Computed values

TaNb$_2$W$_4$Cr in C2/m, No. 12; HISS+SOC; calculated E$_{gap}$: 0.00 eV
Ta$_3$WRu$_2$ in P4/mmm, No. 123, neutral $\mathrm{Ru_{Ta}}$ (14-fold site), calculated in a cell of 24 atoms; HSE06; near-Fermi-level density of states (DOS, window half-width ≈ 0.4 eV): 0.464 states/eV per atom
Mg2GaSbN4 in Pmn21, Co substituting for Ga, 1 in 4; HSE06 (remark: doubtful: it includes the strain energy of another functional's geometry); substitutional energy: 1.79 eV
PtPd$_6$Cu in P4/mmm, No. 123, $\mathrm{Zn_{Cu}}$, 1 out of 4; HSE06; near-Fermi-level density of states (DOS, window half-width ≈ 0.4 eV): 0.999 states/eV per atom
VNiGa (110) surface in I4mm, No. 107, 3.8 Å thin film; HSE06 (remark: doubtful: it includes the strain energy of another functional's geometry); E$_{surf}$: 1.84 J/m2
Zn$_6$AgTi$_7$O$_{21}$ in R3, No. 146, far configuration; TM; total magnetization of the cell: 2 Bohr magnetons; maximum atom-resolved spin moment: 0.656 Bohr magnetons
Sc$_3$SeS$_2$ in Immm, No. 71; PBEsol; near-Fermi-level density of states (DOS, window half-width ≈ 0.2 eV): 0.527 states/eV per atom
Ti$_4$Al in C2/c, No. 15; PBEsol (remark: doubtful: the average over energy may be far from the value at the Fermi level itself, and can even change the other way); near-Fermi-level density of states (DOS, window half-width ≈ 0.4 eV): 1.299 states/eV per atom
MnAgAl$_2$ in P4/mmm, No. 123; r²SCAN; net magnetic moment μ: 0.72 μB per atom
MgLa$_2$CBi in P4/mmm, No. 123, $\mathrm{Sn_{Mg}}$, 1 out of 6; LDA; near-Fermi-level density of states (DOS, window half-width ≈ 0.4 eV): 0.439 states/eV per atom
Pt2Si3 in P63/mmc, Au substituting for Pt, 1 in 16; MACE-MPA-0 (machine-learned potential); substitutional energy: 1.92 eV
NaMoTl$_2$F$_6$ in Fm-3m, No. 225, $\mathrm{Sn_{Tl}}$, 1 out of 8; optB88-vdW (remark: doubtful: the moment doesn't fit the electron count, so bands are partly filled on this k-mesh); total magnetization of the cell: 11.83 Bohr magnetons; maximum atom-resolved spin moment: 2.373 Bohr magnetons
Zr$_4$Nb$_4$Ni in I4/mmm, No. 139; HSE06 (remark: doubtful: the cell and its end members may not have kept one structure); mixing enthalpy with respect to I4/mmm Zr$_8$Ni and I4/mmm Nb$_8$Ni: 142.7 meV atom⁻¹
SrPbTi$_2$O$_6$ in C2/m, No. 12, neutral $\mathrm{Ti_{Sr}}$, calculated in a cell of 40 atoms; r²SCAN; calculated largest eigenvalue gap in the neighborhood of the Fermi level: 2.621 eV; calculated gap between the highest occupied and lowest unoccupied levels: 0.000 eV [experimental value: Pb0.5Sr0.5TiO3 (alloy): optical gap 3.55 eV (film)]
HfZrTaS$_6$ in P312, No. 149; rVV10 (remark: without LO-TO splitting); highest phonon wavenumber at q = 0 (without LO–TO splitting): 337 cm-1
SrPtWO$_6$ (11-20) surface in P312, No. 149, 7.9 Å thin film; SCAN+rVV10 (remark: doubtful: a missing or small moment may come from starting with too little spin, or none); calculated E$_{gap}$: 0.34 eV
Ti2NbC in C2/m, (100) surface, 9.9 Å film; HSE06; work function: 3.98 eV
InZr$_5$N$_4$ in C2/m, No. 12; PET-MAD-S 1.6 (machine-learned potential); compression modulus: 154 GPa
CrN in I4/m; SevenNet-l3i5 (machine-learned potential); average volume per atom: 12.3 Å^3/atom [experimental value: CrN (Fm-3m): volume 8.92 Å³/atom (diffraction)]
Ba$_2$PdAu$_3$Zn$_4$ in P-4m2, No. 115, $\mathrm{Ga_{Au}}$ (4-fold site), 1 out of 12; PET-OMat-S (machine-learned potential); substitutional energy: 0.60 eV
BaPtZn in P6$_3$/mmc, No. 194, $\mathrm{Al_{Zn}}$, 1 out of 12; SevenNet-0 (machine-learned potential); substitutional energy: -0.54 eV
graphite (C) in P6$_3$/mmc, No. 194; r2SCAN+rVV10; reflectivity R(λ = 589 nm): 27.07 %; index of refraction n for 589 nm light: 2.537; imaginary part of the refractive index at 589 nm: 1.185; index of refraction n for 193 nm light: 0.828 [experimental value: refractive index 2.5 (graphite, at 589 nm)]
ZrNi$_2$Cu in I4/mmm, No. 139; LDA (remark: doubtful: it includes the strain energy of another functional's geometry); formation energy from the elements: -0.34 eV per atom
IrCo4 in I4/mmm; PBEsol; formation energy from the elements: 0.07 eV per atom
WIr$_2$Ga (110) surface in P4/mmm, No. 123, 6.0 Å thin film; HSEsol+SOC; near-Fermi-level density of states (DOS, window half-width ≈ 0.2 eV): 0.545 states/eV per atom
Zr$_3$Cr$_8$Al in P3m1, No. 156, neutral $\mathrm{Vac_{Zr}}$ (next to 12 Cr and 4 Zr), pure-element reservoirs, 36-atom supercell; r2SCAN+rVV10; ΔE$_f$: 4.90 eV
ZrTiS4 in P2/m, sheet, 1 layer; r2SCAN+D3(BJ); IP: 6.43 eV
SnGeSe$_2$ in P2$_1$/c, No. 14; r2SCAN+rVV10; directional harmonic mean hole mass ⟨1/m$_h$*⟩⁻¹: 0.359 m_0
scheelite-type BaMoO4 in I41/a, Ga substituting for Mo, 1 in 8; r²SCAN; lattice parameter a: 5.622 Å; c lattice constant: 12.79 Å; mean dopant-site bond length (CN = 4): 1.838 Å; relative change in mean atomic volume: 0.454 %
Hf$_5$In (10-10) surface in P-62m, No. 189, 18.8 Å thin film; BEEF-vdW (remark: doubtful: it includes the strain energy of another functional's geometry); E$_{surf}$: 2.20 J/m2
Mg$_3$Y$_4$Sn in R-3m, No. 166, $\mathrm{Pb_{Mg}}$ (next to 3 Mg, 3 Sn and 8 Y), 1 out of 12; PBEsol; near-Fermi-level density of states (DOS, window half-width ≈ 0.4 eV): 0.767 states/eV per atom
Sc$_3$C in R-3m, No. 166, neutral $\mathrm{Vac_{Sc}}$ (3-fold site), calculated in a cell of 36 atoms; r²SCAN; near-Fermi-level density of states (DOS, window half-width ≈ 0.4 eV): 1.015 states/eV per atom